Calculated properties

formula, space group, system, functional, remark, result, observed
CaCo2Si4O12, C2, -, PBEsol, -, density of states N(E) averaged over approximately EF ± 0.4 eV 0.440 states/eV per atom; spin polarization near the Fermi level -66.33 %, -
PdCo, "R3̄m, #166", -, vdW-DF-cx, not the ground state, density of states N(E) averaged over approximately EF ± 0.4 eV 1.576 states/eV per atom; largest local spin magnetic moment μ_spin 1.798 μB, "Co0.5Pd0.5 (alloy, Fm-3m): ordered moment 1.97 μB (for Co, magnetic diffuse neutron scattering)"
Ca₃FeN₃, "P6₃/m, #176", -0.5% (0001) biaxial strain, AM05, -, density of states N(E) averaged over approximately EF ± 0.4 eV 0.331 states/eV per atom; largest local spin magnetic moment μ_spin 1.723 μB, -
MgCo₆Si₆, "P6/mmm, #191", lattice fixed to that of MgCo₆Ge₆, r2SCAN, -, density of states N(E) averaged over approximately EF ± 0.4 eV 0.452 states/eV per atom, -
TiVO₄, "Pnc2, #30", "under biaxial strain of -3.6% in the (100) plane, other dimensions fixed", PBEsol, -, "density of states N(E) averaged over approximately EF ± 0.4 eV 0.417 states/eV per atom; spin polarization near the Fermi level 87.71 %; largest local spin magnetic moment μ_spin 0.916 μB; total energy per atom referenced to zero strain 47.41 meV/atom; average in-plane normal stress (+ tensile, − compressive) -22.55 GPa", -
W3ReSe2Te6, Pm, -, optB88-vdW, -, density of states N(E) averaged over approximately EF ± 0.4 eV 0.351 states/eV per atom, -
hexagonal Mg₂Ni, -, +1.5% (101̄0) biaxial strain, PBEsol, -, "density of states N(E) averaged over approximately EF ± 0.4 eV 0.513 states/eV per atom; total energy per atom referenced to zero strain 3.279 meV/atom; average in-plane normal stress (+ tensile, − compressive) 2.024 GPa", -
Fe₅Pd, "P3̄m1, #164", -, r2SCAN, not the ground state, density of states N(E) averaged over approximately EF ± 0.4 eV 0.918 states/eV per atom; spin polarization near the Fermi level -69.10 %; largest local spin magnetic moment μ_spin 2.974 μB, -
Hf2NbTiO8, P-42m, -, PBE, "doubtful: the run may have ended in a false, metastable or unconverged electronic or spin state", density of states N(E) averaged over approximately EF ± 0.4 eV 0.339 states/eV per atom; largest local spin magnetic moment μ_spin 0.000 μB, -
ScTaInC, "P3m1, #156", "P3m1 configuration, 33% heteroatomic pairs", LDA, -, density of states N(E) averaged over approximately EF ± 0.4 eV 0.355 states/eV per atom, -
As8Te9, R-3m, -0.5% biaxial strain in the (0001) plane, PBE+D3(BJ), -, "density of states N(E) averaged over approximately EF ± 0.4 eV 0.185 states/eV per atom; total energy per atom referenced to zero strain 0.384 meV/atom; average in-plane normal stress (+ tensile, − compressive) -0.475 GPa", -
Hf₆CN₅, "P3̄m1, #164", -, r²SCAN+rVV10, -, density of states N(E) averaged over approximately EF ± 0.4 eV 0.264 states/eV per atom, -
Co₁₀B₄CTe, "I422, #97", "under biaxial strain of -3% in the (001) plane, other dimensions fixed", PBE, -, "density of states N(E) averaged over approximately EF ± 0.4 eV 0.916 states/eV per atom; spin polarization near the Fermi level -13.24 %; largest local spin magnetic moment μ_spin 0.240 μB; average in-plane normal stress (+ tensile, − compressive) -18.72 GPa", -
Ta₄NbVN₆, "P6̄, #174", P = 5 GPa, r2SCAN, -, density of states N(E) averaged over approximately EF ± 0.4 eV 0.160 states/eV per atom, -
Hf₃VO₈, "Amm2, #38", -, PBE, doubtful, density of states N(E) averaged over approximately EF ± 0.4 eV 0.176 states/eV per atom; spin polarization near the Fermi level 99.87 %, -
Sr3Ir2O7, Ccce, +2% uniaxial strain along [100], r2SCAN, doubtful, density of states N(E) averaged over approximately EF ± 0.4 eV 0.514 states/eV per atom, -
NbW3SSe7, P3m1, -1% uniaxial strain along [1-100], PBE, -, density of states N(E) averaged over approximately EF ± 0.4 eV 0.214 states/eV per atom, -
Cu4SnBi10, R3m, -, PBE, doubtful: the cell's symmetry or starting geometry may have kept it from a lower structure, density of states N(E) averaged over approximately EF ± 0.4 eV 0.293 states/eV per atom, -
PdAu₄Cu₃Sn₄, "C2/m, #12", P = 6 GPa, LDA, -, density of states N(E) averaged over approximately EF ± 0.4 eV 0.299 states/eV per atom, -
ordered Pt₂Ge₀.₅Si₀.₅, "Pmn2₁, #31", -, LAK, -, density of states N(E) averaged over approximately EF ± 0.4 eV 0.187 states/eV per atom, -
Fe₄AsPCl₂, "P4mm, #99", -, LDA, -, density of states N(E) averaged over approximately EF ± 0.4 eV 0.686 states/eV per atom; spin polarization near the Fermi level -13.17 %; largest local spin magnetic moment μ_spin 2.180 μB, -
NbMo₂ReS₈, "P6̄m2, #187", -, LDA, -, density of states N(E) averaged over approximately EF ± 0.4 eV 0.393 states/eV per atom; largest local spin magnetic moment μ_spin 0.000 μB, -
Ba₄SbNbS₈, "C2/m, #12", under uniaxial strain of -1.2% in the [010] direction, PBE, doubtful, density of states N(E) averaged over approximately EF ± 0.4 eV 0.196 states/eV per atom, -
ZrTiVN₃, "P3̄m1, #164", "P3̄m1 configuration, 0% heteroatomic pairs", rev-vdW-DF2, -, density of states N(E) averaged over approximately EF ± 0.4 eV 0.543 states/eV per atom, -